MEAM (force field) gives tetragonal Cr2Co [I4/mmm, tetragonal] (remark: doubtful: it relaxed to a cell whose proportions differ from the given one's by over 8%) a G_VRH of 43.54 GPa, a Young's modulus E in the Hill approximation of 120.7 GPa, an elastic constant C11 of 298.1 GPa, an elastic constant C12 of 104.6 GPa, an elastic constant C13 of 154.1 GPa and an elastic constant C33 of 185.1 GPa.

B1WC gives a P atom occupying a N lattice site (P_N) (next to 2 Ga and 2 In) in orthorhombic InGa3N4 [Pmm2, orthorhombic] (1 of 16 replaced) a calculated width of the largest electronic gap close to E_F of 1.443 eV and a calculated E_gap (HOMO-LUMO) of 1.443 eV. In experiments on In0.25Ga0.75N (alloy, wurtzite, P63mc), the band gap is 2.71 eV (film, spectroscopic ellipsometry).